Computed values

Q: What does r2SCAN+rVV10 give for AgNbF₆ (#148)?
A: The bulk modulus B is 20 GPa.

Q: What does r²SCAN give for Ca₂MoO₅ (#5)?
A: The bulk modulus B is 80 GPa.

Task: estimate the r²SCAN result for ErCoB (#62).
Answer: bulk modulus B 108 GPa

Task: estimate the r²SCAN result for antiperovskite Mn4N (Pm-3m).
Answer: bulk modulus B 136 GPa

Q: What does r²SCAN give for LaBi₂O₄Br (#123)?
A: The bulk modulus B is 67 GPa.

Task: estimate the r²SCAN result for NbMo5 (Cmmm).
Answer: bulk modulus B 256 GPa

Q: What does r²SCAN give for Sr2Al2SiO7 (Cmm2)?
A: The bulk modulus B is 103 GPa.

Task: estimate the r²SCAN result for L10 MnAl.
Answer: bulk modulus B 97 GPa

Task: estimate the r²SCAN result for Sc₃RhAl₃Si₂ (#189).
Answer: bulk modulus B 118 GPa

Q: What does r²SCAN give for Hf4C3P (R-3m)?
A: The bulk modulus B is 214 GPa.

Q: What does r²SCAN give for Ba₂BeN₂ (#139)?
A: The bulk modulus B is 64 GPa.

In experiments on GdMnO3 (Pnma), the bulk modulus is 170 GPa (orthorhombic perovskite, powder, synchrotron XRD equation of state).
Q: What does r2SCAN+U give for GdMnO3 (Pnma)?
A: The bulk modulus B is 165 GPa.

Task: estimate the r²SCAN result for ScMn₆Ge₆ (#191).
Answer: bulk modulus B 139 GPa

Task: estimate the r²SCAN result for YThCo₄B₄ (#123).
Answer: bulk modulus B 166 GPa

Task: estimate the r²SCAN result for V₃Ga₂C (#213).
Answer: bulk modulus B 206 GPa

Measurements on Co3(PO4)2 (P21/c) find a bulk modulus of 75 GPa (farringtonite-type monoclinic, 300 K, high-pressure powder XRD).
Q: What does r2SCAN+U+rVV10 give for farringtonite-type Co₃(PO₄)₂?
A: The bulk modulus B is 89 GPa.

Q: What does r²SCAN give for γ2-Cr₅Al₈?
A: The bulk modulus B is 92 GPa.

Task: estimate the r²SCAN result for antiperovskite Sc₃AlN.
Answer: bulk modulus B 116 GPa

Task: estimate the r²SCAN result for Nb5Pd4As4 (I4/m).
Answer: bulk modulus B 181 GPa

Q: What does r²SCAN give for Sr₂Ta₂O₇ (#63)?
A: The bulk modulus B is 141 GPa.

Q: What does r²SCAN give for FeSiB (#58)?
A: The bulk modulus B is 152 GPa.

When ZrSiO4 (I41/amd) is measured, the bulk modulus is 227.9 GPa (zircon, single crystal, 298 K, adiabatic, nonmetamict).
Q: What does r²SCAN give for zircon (ZrSiO₄)?
A: The bulk modulus B is 226 GPa.

Q: What does r2SCAN+rVV10 give for YV₆Sn₆ (#191)?
A: The bulk modulus B is 133 GPa.

Q: What does r²SCAN give for Ta2MnFe3 (P63/mmc)?
A: The bulk modulus B is 182 GPa.